Computed values

Crystal; Space group; measured; Functional; Result
MgSc2O4; Fd-3m; -; r2SCAN; "rate of change of the band gap with pressure 5.4 meV/GPa; calculated band gap volume deformation potential -0.84 eV; calculated V(∂Eg^dir/∂V) -0.84 eV; bulk modulus of elasticity 156 GPa"
gold aluminum sulfide AuAlS2; R-3m; -; r2SCAN; "rate of change of the band gap with pressure -31.2 meV/GPa; calculated band gap volume deformation potential 2.44 eV; calculated V(∂Eg^dir/∂V) 1.35 eV; bulk modulus of elasticity 78.2 GPa"
C10H6BrNO2; P-1; -; r²SCAN+rVV10; "rate of change of the band gap with pressure -130 meV/GPa; calculated band gap volume deformation potential 1.50 eV; calculated V(∂Eg^dir/∂V) 1.33 eV; bulk modulus of elasticity 11.6 GPa"
CsSb(PO4)2; P-3; -; r2SCAN; "rate of change of the band gap with pressure 51.4 meV/GPa; calculated band gap volume deformation potential -1.59 eV; calculated V(∂Eg^dir/∂V) -1.93 eV; bulk modulus of elasticity 30.9 GPa"
SnRuSbO6; P42nm; -; r2SCAN; "rate of change of the band gap with pressure 28.6 meV/GPa; calculated band gap volume deformation potential -6.29 eV; calculated V(∂Eg^dir/∂V) -6.33 eV; volume dependence of the magnetic moment, ∂ln m/∂ln V 0.28; bulk modulus of elasticity 220 GPa"
TiTe3O8; Ia-3; -; r2SCAN; "rate of change of the band gap with pressure -7.7 meV/GPa; calculated band gap volume deformation potential 0.30 eV; calculated V(∂Eg^dir/∂V) 0.36 eV; bulk modulus of elasticity 38.9 GPa"
copper titanium tantalum oxide Cu3Ti2Ta2O12; C2/m; -; r2SCAN; "rate of change of the band gap with pressure -1.7 meV/GPa; calculated band gap volume deformation potential 0.39 eV; calculated V(∂Eg^dir/∂V) 0.43 eV; volume dependence of the magnetic moment, ∂ln m/∂ln V 0.21; bulk modulus of elasticity 233 GPa"
Ba2OSe; P4/nmm; -; r²SCAN+rVV10; "rate of change of the band gap with pressure -55.2 meV/GPa; calculated band gap volume deformation potential 2.44 eV; calculated V(∂Eg^dir/∂V) 2.16 eV; bulk modulus of elasticity 44.1 GPa"
lanthanum cobalt oxide LaCo3O6; C2/m; -; r²SCAN+U; "rate of change of the band gap with pressure 6.0 meV/GPa; calculated band gap volume deformation potential -0.98 eV; calculated V(∂Eg^dir/∂V) -0.64 eV; bulk modulus of elasticity 162 GPa"
Sr2SnSe3F2; Pnma; -; r2SCAN; "rate of change of the band gap with pressure 9.2 meV/GPa; calculated band gap volume deformation potential -0.43 eV; calculated V(∂Eg^dir/∂V) -0.43 eV; bulk modulus of elasticity 46.3 GPa"
scandium vanadium oxide Sc3VO6; R-3; -; r²SCAN+U; "rate of change of the band gap with pressure -4.3 meV/GPa; calculated band gap volume deformation potential 0.81 eV; calculated V(∂Eg^dir/∂V) 0.65 eV; volume dependence of the magnetic moment, ∂ln m/∂ln V 0.10; bulk modulus of elasticity 188 GPa"
BaPbF6; R-3; -; r2SCAN; "rate of change of the band gap with pressure -14.3 meV/GPa; calculated band gap volume deformation potential 0.61 eV; calculated V(∂Eg^dir/∂V) 1.04 eV; bulk modulus of elasticity 42.5 GPa"
lutetium niobium chloride LuNb6Cl18; R-3; -; r²SCAN+rVV10; "rate of change of the band gap with pressure -13.6 meV/GPa; calculated band gap volume deformation potential 0.31 eV; calculated V(∂Eg^dir/∂V) 0.05 eV; bulk modulus of elasticity 23.0 GPa"
titanium vanadium fluoride TiVF6; Fm-3m; -; r²SCAN+U; "rate of change of the band gap with pressure -21.2 meV/GPa; calculated band gap volume deformation potential 1.96 eV; calculated V(∂Eg^dir/∂V) 1.75 eV; volume dependence of the magnetic moment, ∂ln m/∂ln V 0.00; bulk modulus of elasticity 92.3 GPa"
S; P3221; S (orthorhombic, Fddd): pressure slope of the gap -74 meV/GPa (298 K, indirect gap, up to 25 GPa, optical absorption), bulk modulus 7.7 GPa; r²SCAN+rVV10; "rate of change of the band gap with pressure -154 meV/GPa; calculated band gap volume deformation potential 1.99 eV; calculated V(∂Eg^dir/∂V) 2.05 eV; bulk modulus of elasticity 12.9 GPa"
MgScGaO4; Imma; -; r2SCAN; "rate of change of the band gap with pressure 28.4 meV/GPa; calculated band gap volume deformation potential -5.13 eV; calculated V(∂Eg^dir/∂V) -5.13 eV; bulk modulus of elasticity 181 GPa"
yttrium aluminum fluoride YAlF6; Fm-3m; -; r2SCAN; "rate of change of the band gap with pressure 33.7 meV/GPa; calculated band gap volume deformation potential -3.38 eV; calculated V(∂Eg^dir/∂V) -3.38 eV; bulk modulus of elasticity 100 GPa"
barium molybdenum nitride Ba2MoN3; P-1; -; r2SCAN; "rate of change of the band gap with pressure -11.6 meV/GPa; calculated band gap volume deformation potential 0.89 eV; calculated V(∂Eg^dir/∂V) 0.89 eV; bulk modulus of elasticity 76.6 GPa"
body-centered tetragonal ZnO; -; ZnO (P63mc): pressure slope of the gap 24.7 meV/GPa, bulk modulus 141.4 GPa; r2SCAN; "rate of change of the band gap with pressure 12.9 meV/GPa; calculated band gap volume deformation potential -1.71 eV; calculated V(∂Eg^dir/∂V) -1.71 eV; bulk modulus of elasticity 133 GPa"
barium strontium sulfide BaSr3S4; Cmmm; -; r²SCAN+rVV10; "rate of change of the band gap with pressure -38.2 meV/GPa; calculated band gap volume deformation potential 1.99 eV; calculated V(∂Eg^dir/∂V) 1.98 eV; bulk modulus of elasticity 52.1 GPa"
C2H10CdCl4N2; P21/c; -; r²SCAN+rVV10; "rate of change of the band gap with pressure 12.3 meV/GPa; calculated band gap volume deformation potential -0.36 eV; calculated V(∂Eg^dir/∂V) -1.09 eV; bulk modulus of elasticity 29.1 GPa"
strontium manganese niobium oxide Sr2MnNbO6; I4/mmm; -; r²SCAN+U; "rate of change of the band gap with pressure -16.7 meV/GPa; calculated band gap volume deformation potential 2.65 eV; calculated V(∂Eg^dir/∂V) 2.19 eV; volume dependence of the magnetic moment, ∂ln m/∂ln V 0.22; bulk modulus of elasticity 159 GPa"
Na6Cu9(PO4)8; P-1; -; r2SCAN; "rate of change of the band gap with pressure -10.0 meV/GPa; calculated band gap volume deformation potential 0.64 eV; volume dependence of the magnetic moment, ∂ln m/∂ln V -0.01; bulk modulus of elasticity 64.0 GPa"
Th2S3-type Ti2O3; Pnma; bulk modulus 258.3 GPa (powder, synchrotron X-ray diffraction under pressure); r²SCAN+U; "rate of change of the band gap with pressure -19.1 meV/GPa; calculated band gap volume deformation potential 3.97 eV; calculated V(∂Eg^dir/∂V) 4.07 eV; volume dependence of the magnetic moment, ∂ln m/∂ln V 3.17; bulk modulus of elasticity 208 GPa"